Computed values

## orthorhombic Cu2GeSe3 (space group Cmc2_1, no. 36)
r²SCAN results
enthalpy of formation: -0.28 eV atom⁻¹
experiment: Cu2GeSe3 (Cc): formation enthalpy = -173.9 kJ/mol (powder, 298 K, EMF with a solid Cu+ electrolyte)

## orthorhombic Mg7InGa5 (space group Imm2, no. 44)
r²SCAN results
enthalpy of formation: -0.06 eV atom⁻¹

## orthorhombic La2FeIr2 (space group Immm, no. 71)
r²SCAN results
mean Bader atomic volume of lanthanum: 21.5 Å³
mean Bader atomic volume of iron: 15.8 Å³
mean Bader atomic volume of iridium: 25.3 Å³

## Ra2ScReO6 (space group Fm-3m)
r²SCAN results
free-carrier plasma energy without interband screening: 1.70 eV
ħω of the lowest plasmon: 0.88 eV
above-plasmon transparency window width: 0.22 eV
total solar absorptance of an opaque surface: 76 %
luminous transmittance T_lum for a 10 nm thin film: 96 %
average interband ε₂ between 800 and 2500 nm: 3.3